Calculated properties

r²SCAN predicts that monoclinic SnSi4C2Ge3 (space group Cm) ((001) in-plane biaxial strain of +2%) has a lattice parameter a of 12.46 angstrom, a length of lattice vector b of 3.733 angstrom, a lattice constant c of 9.005 angstrom, a mass per unit volume of 4.356 g cm⁻³, a mean nearest-neighbour (NN) spacing of 2.099 angstrom and a d_min(Si–first shell) of 1.904 angstrom.
r²SCAN predicts that orthorhombic Cu12Sn3Sb (space group Pmm2) has a lattice parameter a of 5.454 angstrom, a length of lattice vector b of 8.521 angstrom, a lattice constant c of 4.882 angstrom, a mass per unit volume of 9.080 g cm⁻³, a mean nearest-neighbour (NN) spacing of 2.614 angstrom and a d_min(Cu–first shell) of 2.576 angstrom.
GGA-PBEsol predicts that rhombohedral IGZO (InGaZnO4) (space group R3m) (-1.5% axial strain in the [0001] direction) has a lattice parameter a of 3.334 angstrom, a lattice constant c of 25.41 angstrom, a mass per unit volume of 6.391 g cm⁻³, a mean nearest-neighbour (NN) spacing of 1.979 angstrom, a d_min(Ga–first shell) of 1.925 angstrom and a maximum distance from Ga to its first-shell neighbors of 1.958 angstrom. Measurements on InGaZnO4 (amorphous) find a density of 5.9 g/cm³ (film, X-ray reflectivity).
GGA-PBEsol gives trigonal CaMg2Bi2 (space group P-3m1) (+0.5% axial strain in the [1-100] direction) a lattice parameter a of 4.751 angstrom, a lattice constant c of 7.583 angstrom, a mass per unit volume of 5.694 g cm⁻³, a mean nearest-neighbour (NN) spacing of 2.989 angstrom, a d_min(Mg–first shell) of 2.918 angstrom and a maximum distance from Mg to its first-shell neighbors of 2.972 angstrom. Experiment gives unstrained CaMg2Bi2 (Al2CaSi2 type, P-3m1) a = 4.73, c = 7.68 Å (X-ray diffraction) and a density of 5.8 g/cm³ (direct density measurement).
GGA-PBEsol gives orthorhombic Ti4V3MoN4 (space group Pmm2) ((010) in-plane biaxial strain of -3%) a lattice parameter a of 3.809 angstrom, a length of lattice vector b of 4.254 angstrom, a lattice constant c of 8.265 angstrom, a mass per unit volume of 6.154 g cm⁻³, a mean nearest-neighbour (NN) spacing of 1.936 angstrom and a d_min(N–first shell) of 1.913 angstrom.
GGA-PBE predicts that orthorhombic ZrSi2O6 (space group C222) has a lattice parameter a of 5.211 angstrom, a length of lattice vector b of 9.974 angstrom, a lattice constant c of 6.042 angstrom, a mass per unit volume of 2.574 g cm⁻³, a mean nearest-neighbour (NN) spacing of 1.667 angstrom and a d_min(O–first shell) of 1.627 angstrom.
r²SCAN predicts that proustite silver thioarsenite has a lattice parameter a of 10.71 angstrom, a lattice constant c of 9.152 angstrom, a mass per unit volume of 5.416 g cm⁻³ and a mean nearest-neighbour (NN) spacing of 2.349 angstrom. When it is measured, a = 10.816, c = 8.695 Å (299 K, powder XRD) and the density is 5.55 g/cm³ (proustite, specific gravity).
GGA-PBE gives rhombohedral InAlB2N4 (space group R3m) a lattice parameter a of 2.973 angstrom, a lattice constant c of 29.66 angstrom, a mass per unit volume of 4.814 g cm⁻³ and a mean nearest-neighbour (NN) spacing of 1.690 angstrom.
GGA-PBE gives orthorhombic W2MoO9 (space group Cmmm) (+0.75% axial strain in the [010] direction) a lattice parameter a of 7.448 angstrom, a length of lattice vector b of 12.99 angstrom, a lattice constant c of 3.828 angstrom, a mass per unit volume of 5.450 g cm⁻³, a mean nearest-neighbour (NN) spacing of 1.917 angstrom and a d_min(O–first shell) of 1.914 angstrom.
GGA-PBEsol predicts that tetragonal Sr2HfTiO6 (space group P4/mmm) (+2.4% axial strain in the [001] direction) has a lattice parameter a of 5.615 angstrom, a lattice constant c of 4.115 angstrom, a mass per unit volume of 6.369 g cm⁻³, a mean nearest-neighbour (NN) spacing of 2.142 angstrom, a d_min(O–first shell) of 1.931 angstrom and a maximum distance from O to its first-shell neighbors of 2.058 angstrom.
GGA-PBEsol gives trigonal Ga2PAs (space group P3m1) ((0001) in-plane biaxial strain of -3%) a lattice parameter a of 3.791 angstrom, a lattice constant c of 6.527 angstrom, a mass per unit volume of 5.014 g cm⁻³, a mean nearest-neighbour (NN) spacing of 2.348 angstrom, a d_min(As–first shell) of 2.377 angstrom and a maximum distance from As to its first-shell neighbors of 2.443 angstrom.
r²SCAN gives trigonal Ti3ZrNb2N6 (space group P3m1) a lattice parameter a of 3.071 angstrom, a lattice constant c of 15.22 angstrom, a mass per unit volume of 6.745 g cm⁻³, a mean nearest-neighbour (NN) spacing of 2.157 angstrom, a d_min(Ti–first shell) of 2.116 angstrom and a maximum distance from Ti to its first-shell neighbors of 2.158 angstrom.